Calculated properties

- α-SnO (P4/nmm, No. 129), -1.5% biaxial strain in the (001) plane: PBE+D3 volume 18 Å³/atom; vs expt.: unstrained SnO (P4/nmm): volume 17.46 Å³/atom (diffraction)
- ordered Sc2Se0.5Te2.5 (Cm, No. 8): LDA volume 26 Å³/atom
- Pb2FeNbO6 (P4/mmm), +0.75% biaxial strain in the (100) plane: PBEsol volume 12 Å³/atom
- Se (P3_121, No. 152): PET-OMAD-S+D3(BJ) (machine-learned potential) volume 22 Å³/atom; vs expt.: volume 27.26 Å³/atom (diffraction)
- BiPF10 (P-1, No. 2): PBE+D3(BJ) volume 15 Å³/atom
- Ga2Al3P3As2 (R3m, No. 160), +0.75% biaxial strain in the (0001) plane: PBE volume 22 Å³/atom
- β-Li2SO4 (P21/c), -3% uniaxial strain along [010]: PBE volume 12 Å³/atom; vs expt.: unstrained Li2SO4 (P21/c): volume 11.70 Å³/atom (diffraction)
- ordered Mg0.5Cd0.5Se (P3m1, No. 156), +0.75% biaxial strain in the (11-20) plane: PBE volume 28 Å³/atom
- Cd3HgZnTe5 (Cm, No. 8): MACE-MPA-0 (machine-learned potential) volume 35 Å³/atom
- MgCdZnS3 (P3m1, No. 156): SevenNet-l3i5 (machine-learned potential) volume 23 Å³/atom
- Pd2CuAl (P-6m2, No. 187), at 4 GPa: r2SCAN volume 14 Å³/atom
- MoNbAl4 (P2, No. 3), at 2.5 GPa: PBE volume 16 Å³/atom